formula & symmetry & theory & result & experiment \\
\hline
BaB6 & Pm-3m & revPBE & lattice constant a 4.292 angstrom & a = 4.276 Å \\
Rh2Si & Pnma, orthorhombic & OFR2 & lattice constant a 5.408 angstrom; length of lattice vector b 3.918 angstrom; unit cell dimension c 7.377 angstrom & a = 5.41, b = 3.93, c = 7.38 Å (X-ray diffraction, on the paper's own axes) \\
calciotantite (CaO11Ta4) & - & LDA & lattice constant a 6.150 angstrom; unit cell dimension c 12.226 angstrom & a = 6.217, c = 12.271 Å (diffraction) \\
theta-copper dialuminide & I4/mcm, tetragonal & r2SCAN0 & lattice constant a 6.038 angstrom; unit cell dimension c 4.732 angstrom & a = 6.052, c = 4.87 Å (tetragonal) \\
CsCeCdSe3 & Cmcm & BLYP & lattice constant a 4.552 angstrom; length of lattice vector b 16.775 angstrom; unit cell dimension c 11.853 angstrom & a = 4.388, b = 15.758, c = 11.424 Å (153 K, diffraction, on the paper's own axes) \\
potassium disilicate & Cc, monoclinic & HSE06 & lattice constant a 16.674 angstrom; length of lattice vector b 11.294 angstrom; unit cell dimension c 10.032 angstrom; unit-cell angle β 116.68 ° & - \\
praseodymium aluminate & R-3c, rhombohedral & r2SCAN+rVV10 & lattice constant a 5.339 angstrom; unit cell dimension c 12.963 angstrom & a = 5.334, c = 12.97 Å \\
cotunnite-type lead(II) bromide & Pnma, orthorhombic & SCAN & lattice constant a 8.114 angstrom; length of lattice vector b 4.713 angstrom; unit cell dimension c 9.746 angstrom & a = 8.068, b = 4.767, c = 9.466 Å (on the paper's own axes) \\